trigonal ordered GaP₀.₆₂₅As₀.₃₇₅ in P3m1, trigonal, neutral gallium vacancy (V_Ga) (site 2 of 8), cell size N_atoms = 48 / r2SCAN meta-GGA (remark: doubtful) / computed max. energy gap near E_F: 0.870 eV
orthorhombic In₃Ga₃As₄Sb₂ in Pmm2, orthorhombic, neutral indium vacancy (V_In) (site 2 of 3), pure-element reservoirs, 24-atom supercell / DFT (PBEsol) / defect formation energy: 2.0 eV
trigonal WMoSTe₃ in P3m1, trigonal, neutral sulfur antisite on the tellurium site (S_Te) (site 6 of 6), cell size N_atoms = 48 / PBE0 / computed max. energy gap near E_F: 1.115 eV / computed E_gap (HOMO-LUMO): 1.115 eV
trigonal strontium copper selenide SrCu₂Se₂ in P3̄m1, trigonal, neutral copper vacancy (V_Cu), cell size N_atoms = 45 / HSE06 hybrid DFT / computed max. energy gap near E_F: 1.730 eV / computed E_gap (HOMO-LUMO): 0.000 eV
monoclinic IrCo₂Cu₂Al₅ intermetallic in C2/m, monoclinic / r2SCAN meta-GGA / mean density of states in a window of roughly ±0.4 eV centred on E_F: 0.448 states/eV per atom
InAl3P2Sb2 in P3m1 / r²SCAN+D3(BJ)+SOC (remark: doubtful: it includes the strain energy of another functional's geometry) / formation enthalpy: -0.3 eV/atom
PtNiSi2 in P21/m / SevenNet-0 (machine-learned potential) / K_0: 166 GPa
triclinic SrCaIn₂Al₂Te₅Se₃ in P1, triclinic / r2SCAN meta-GGA / ΔH_mix relative to SrCaIn₂Al₂Te₈ (P422) and SrCaIn₂Al₂Se₈ (P422): 16.59 meV atom⁻¹
AgAuCuSn intermetallic, (010) film, ≈9-Å-thick layer, indices in the ordered crystal's lattice basis / r2SCAN meta-GGA / mean density of states in a window of roughly ±0.2 eV centred on E_F: 0.303 states/eV per atom
Ga3TeSeS, Al substituting for Ga (next to 1 Ga, 1 S and 2 Te) in a sheet, 16.7% Al / HSE06 hybrid DFT / a-axis lattice constant: 3.832 Å / lattice parameter b: 19.78 Å / height difference Δz between the highest and lowest atoms: 5.001 Å / mean dopant–neighbour distance over the 4 closest atoms: 2.497 Å / relative change in area per atom: -0.112 %
AlB2-type TiB2 in P6/mmm / DFT (PBEsol) / mean atomic volume: 8 Å³/atom; vs experimental value: volume 8.59 Å³/atom (diffraction)
tetragonal Sr₂Pt₄Zn₃Al intermetallic in P4̄m2, tetragonal / HSE06 hybrid DFT / mean density of states in a window of roughly ±0.4 eV centred on E_F: 0.270 states/eV per atom / Voigt–Reuss–Hill shear modulus: 30.35 GPa / VRH Young's modulus: 82.39 GPa / stiffness matrix element C11: 138.3 GPa / stiffness matrix element C12: 58.17 GPa / stiffness matrix element C13: 84.33 GPa
tetragonal tungsten manganese silicide WMn₂Si in P4/mmm, tetragonal, aluminum atom occupying a silicon lattice site (Al_Si), site fraction 1/8 / r2SCAN meta-GGA / a-axis lattice constant: 4.036 Å / c-axis lattice parameter: 2.951 Å / mean dopant–neighbour distance over the 8 closest atoms: 2.533 Å / per-atom volume change ΔV/V_0: 0.607 %
Ba2Au6Ge3 in P-62m, (10-10) surface, 20.5 Å film / DFT (PBEsol) / work function: 3.3 eV
Ba2Au4ZnGa3 in C222, Pb substituting for Ga (4-fold site), 1 in 9 / r²SCAN+rVV10 / mean density of states in a window of roughly ±0.4 eV centred on E_F: 0.477 states/eV per atom
(001) tetragonal vanadium palladium nickel germanide VPd₂NiGe₂ surface in P4̄m2, tetragonal, 6.6 Å thick / HSE06 hybrid DFT / computed energy band gap: 0.0 eV
Zr3TiRh4 in P4/mmm, Na substituting for Zr (12-fold site), 1 in 12 / r2SCAN meta-GGA / mean density of states in a window of roughly ±0.4 eV centred on E_F: 0.875 states/eV per atom
rhombohedral niobium molybdenum oxide Nb₂Mo₂O₁₁ in R3̄m, rhombohedral, sheet, 1-layer / HSE12 / computed E_g^dir: 4.167 eV
(112̄0) rhombohedral scandium hafnium nitride ScHfN₂ surface in R3̄m, rhombohedral, 9.5 Å thick / r2SCAN meta-GGA / mean distance to the closest neighbouring atom: 2.173 Å / distance between the top and bottom atomic planes of the slab: 7.886 Å / shortest interatomic contact: 2.103 Å
MgIn2Bi in P4/mmm, Tl substituting for In, 1 in 16 / MACE-MPA-0 (machine-learned potential) / ΔE_sub: 0.0 eV
Ba3Be3AsP2H3 in R3 / r2SCAN meta-GGA / formation enthalpy: -0.8 eV/atom
YPtAg, (010) film, about 14 Å thick (on the ordered crystal's own axes) / TM / work function: 2.7 eV
(110) cubic barium gold phosphide Ba₂AuP surface in Fm3̄m, cubic, 13.8 Å thick / MS1 (remark: doubtful: it includes the strain energy of another functional's geometry) / surface energy per unit area: 0.5 J m-2
(001) monoclinic barium scandium copper telluride BaScCuTe₃ surface in P2₁/m, monoclinic, 9.2 Å thick / r2SCAN meta-GGA / computed energy band gap: 1.0 eV
tetragonal BaAl₂Po₄ in I422, tetragonal / DFT (PBEsol) / mean atomic volume: 36 Å³/atom
hexagonal yttrium cobalt phosphide Y₂Co₁₂P₇ in P6̄, hexagonal, lanthanum atom occupying an yttrium lattice site (La_Y) (15-fold site), site fraction 1/4 / r2SCAN meta-GGA / ΔE_sub: 1.0 eV
orthorhombic Mg₄La₂PtCu intermetallic in Amm2, orthorhombic, zinc atom occupying a copper lattice site (Zn_Cu), site fraction 1/4 / HSE06 hybrid DFT / mean density of states in a window of roughly ±0.4 eV centred on E_F: 0.480 states/eV per atom
monoclinic ordered Mo₀.₅W₀.₅Ni₄ in P2/m, monoclinic / HSE06 hybrid DFT (remark: doubtful: the cell isn't fully relaxed) / net spin moment: 0.7 μB per atom
tetragonal Ti₃Ag₂ intermetallic in I4/mmm, tetragonal, neutral titanium vacancy (V_Ti) (next to 8 Ti), cell size N_atoms = 25 / DFT-LDA / mean density of states in a window of roughly ±0.4 eV centred on E_F: 0.995 states/eV per atom
trigonal barium yttrium sulfide BaY₂S₃ in P3̄m1, trigonal / r2SCAN meta-GGA / mean density of states in a window of roughly ±0.2 eV centred on E_F: 0.374 states/eV per atom
monoclinic Sc₄SbTe₄ in C2/m, monoclinic / DFT (PBEsol) / formation enthalpy: -1.2 eV/atom
Ta2SnSe4 in Imm2, (100) surface, 5.1 Å film / DFT (PBEsol) / mean density of states in a window of roughly ±0.2 eV centred on E_F: 0.397 states/eV per atom